First-principles data

We ran PET-OMAD-S+D3(BJ) (machine-learned potential) on AlInN2 in R-3m and found that its cell volume per atom is 10.1 Å³ per atom.
When SnPb2S3 in I4/mmm is calculated with PET-OMAD-S (machine-learned potential), the cell volume per atom is 25.0 Å³ per atom.
When 4H-SiC (initial space group P63mc) is calculated with LDA, the cell volume per atom is 10.3 Å³ per atom. In the lab, SiC (51-layer polytype, R3m) shows a volume of 10.34 Å³/atom (diffraction).
We ran PET-OMAD-S (machine-learned potential) on WTiO4 in Cmmm (7.5 GPa) and found that its cell volume per atom is 10.4 Å³ per atom.
When Ba2ZrTiO6 in P4/mmm (uniaxial strain ∥ [001]: -1%) is calculated with PBEsol, the cell volume per atom is 13.5 Å³ per atom.
When LaRu2Cd2B in P4/mmm ((001) biaxial strain, ε = +3%) is calculated with optB88-vdW, the cell volume per atom is 19.5 Å³ per atom.
We ran LDA on TiTa in R-3m and found that its cell volume per atom is 16.9 Å³ per atom.
When TiRuIrAl in P4mm (uniaxial strain ∥ [110]: +1%) is calculated with r2SCAN, the cell volume per atom is 14.1 Å³ per atom.
When Nd2Cr15Ga2 in R-3m is calculated with PBE, the cell volume per atom is 14.2 Å³ per atom.
When B2SbAs in Pm is calculated with PBEsol, the cell volume per atom is 15.7 Å³ per atom.
We ran r2SCAN on PbSrTi2O6 in Fm-3m and found that its cell volume per atom is 12.1 Å³ per atom.
We ran optB88-vdW on WMoS3Se in P3m1 ((0001) biaxial strain, ε = +2%) and found that its cell volume per atom is 19.6 Å³ per atom.
We ran rev-vdW-DF2 on BiSbSeTe2 in Imm2 and found that its cell volume per atom is 32.0 Å³ per atom.
We ran LDA on SnO in Pmn21 and found that its cell volume per atom is 17.7 Å³ per atom. As measured, SnO (P4/nmm) has a volume of 17.46 Å³/atom (diffraction).
We ran PBEsol on Pb2TiSnO6 in I4mm (uniaxial strain ∥ [100]: -1%) and found that its cell volume per atom is 12.9 Å³ per atom.
When MgZn6O7 in C2/m (uniaxial strain ∥ [010]: -1.2%) is calculated with rigid-ion Morse (force field), the cell volume per atom is 9.1 Å³ per atom.
We ran PBE on KSrFe4As4 in C2/m (uniaxial strain ∥ [001]: -0.5%) and found that its cell volume per atom is 19.1 Å³ per atom.
We ran PBEsol on InLiO in P4/mmm ((001) biaxial strain, ε = +0.5%) and found that its cell volume per atom is 13.3 Å³ per atom.
We ran PBE+D2 on Nb2O5 in C2/m (remark: doubtful: it relaxed to a cell whose proportions differ from the given one's by over 8%) and found that its cell volume per atom is 16.9 Å³ per atom. When Nb2O5 (C2/c) is measured, the volume is 11.91 Å³/atom (diffraction).
We ran WC on CaCu3Zn2 in Cmmm (-1% biaxial strain in the (010) plane) and found that its cell volume per atom is 15.2 Å³ per atom.
We ran PBE on In2AlNAs2 in Imm2 and found that its cell volume per atom is 21.9 Å³ per atom.
When Pb2ZrTiO6 in Amm2 is calculated with PET-OMat-S (machine-learned potential), the cell volume per atom is 14.3 Å³ per atom.
We ran PBE on BaMnSb2 in I4/mmm (uniaxial strain ∥ [110]: -1.5%) and found that its cell volume per atom is 30.5 Å³ per atom. Measurements on unstrained BaMnSb2 (I4/mmm) find a volume of 31.22 Å³/atom (diffraction).
When TiMo2SnSe8 in C2/m is calculated with SevenNet-0 (machine-learned potential), the cell volume per atom is 23.3 Å³ per atom.
When BaSrHf2O6 in P4/mmm ((100) biaxial strain, ε = +2%) is calculated with SevenNet-0 (machine-learned potential), the cell volume per atom is 14.9 Å³ per atom.
When PdSe in P63/mmc (uniaxial strain ∥ [0001]: +2%) is calculated with PBE, the cell volume per atom is 18.9 Å³ per atom. In the lab, unstrained PdSe (P42/mbc) shows a volume of 19.50 Å³/atom (153 K, diffraction).
We ran PBEsol on fluorite-type MgF2 in Fm-3m and found that its cell volume per atom is 10.0 Å³ per atom. When MgF2 (P42/mnm) is measured, the volume is 10.88 Å³/atom (diffraction).
We ran PET-OMat-S+D3(BJ) (machine-learned potential) on AlB5N6 in P3m1 (uniaxial strain ∥ [1-100]: +1%) and found that its cell volume per atom is 6.7 Å³ per atom.
When Pt3Bi2Se2 in I213 is calculated with MACE-MPA-0 (machine-learned potential), the cell volume per atom is 23.3 Å³ per atom.
When CoNiGeSi in P21 ((010) biaxial strain, ε = -1%) is calculated with SevenNet-0 (machine-learned potential), the cell volume per atom is 11.7 Å³ per atom.
When Zr3S4 in Cmmm ((100) biaxial strain, ε = +1.5%) is calculated with PET-OMat-S (machine-learned potential), the cell volume per atom is 20.0 Å³ per atom.
We ran r2SCAN on SrHfN2 in P4/nmm (at 20 GPa) and found that its cell volume per atom is 14.6 Å³ per atom.